Simulation summary

Task: estimate the r²SCAN result for K$_2$Ca$_2$PoO$_6$ (C2/m, #12).
Answer: distance to the next valence band 0.21 eV

Task: estimate the r²SCAN result for LaTiSi (P4/nmm, #129) (remark: metallic, and in good metals electrons carry most of the heat).
Answer: bulk over shear modulus 1.59, longitudinal sound speed 4.78 km/s, transverse sound speed 2.79 km/s, mean sound speed 3.10 km/s, Debye temperature 322 K and minimum lattice thermal conductivity 0.70 W/(m K)

Q: What does r²SCAN give for CaCu$_3$Rh$_4$O$_{12}$ (Im-3, #204)?
A: The unscreened plasma energy of free electrons is 1.25 eV, the sunlight absorbed by an opaque piece is 66 %, the daylight through a 10 nm film is 45 % and the mean interband ε2 from 800 to 2500 nm is 9.1.

Task: estimate the r²SCAN result for AgAu$_2$Zn$_6$ (C2/m, #12).
Answer: unscreened plasma energy of free electrons 8.38 eV, least unscreened plasma energy over polarisations 7.88 eV, lowest plasmon 11.73 eV, plasmonic quality −ε1/ε2 at 633 nm 0.87, sunlight absorbed by an opaque piece 20 % and daylight through a 10 nm film 20 %

Q: What does r²SCAN give for CaIn$_5$O$_8$ (F-43m, #216)?
A: The shear modulus is 41.5 GPa, the Young's modulus is 113 GPa, the Poisson ratio is 0.36, the density is 6.18 g/cm³, the hydrostatic bulk modulus is 139 GPa and the universal anisotropy index is 0.46.

Task: estimate the r²SCAN result for FeNi$_2$RhN (P4/mmm, #123).
Answer: interband ε2 (3 eV) 14 and interband ε2 (5 eV) 7.5

Task: estimate the r²SCAN result for BaSF (C2/m).
Answer: r2SCAN gap without the coupling 2.76 eV
When BaSF (C2/m) is measured, the band gap is 2.7 eV (optical reflectance).

Q: What does HSE06 give for Rb4Ce3SmS8 (R-3m) (remark: 4f levels left out)?
A: The calculated band gap is 2.96 eV.

Q: What does r²SCAN give for Rb$_3$CrH$_6$ (Fm-3m, #225)?
A: The nearest neighbours (Cr–H) is 1.74 Å and the nearest neighbours (Rb–H) is 2.67 Å.

Q: What does r²SCAN give for HfPd$_6$Ge (Cmmm, #65)?
A: The interband ε2 (3 eV) is 19 and the interband ε2 (5 eV) is 7.6.

Q: What does r²SCAN+U+rVV10 give for HgFe$_2$Cl$_6$ (P2$_1$/c, #14)?
A: The formation energy is -0.94 eV per atom.

Task: estimate the r²SCAN+rVV10 result for BiF$_5$ (C2/c, #15).
Answer: mean Bader charge (Bi) 2.99 e and mean Bader charge (F) -0.60 e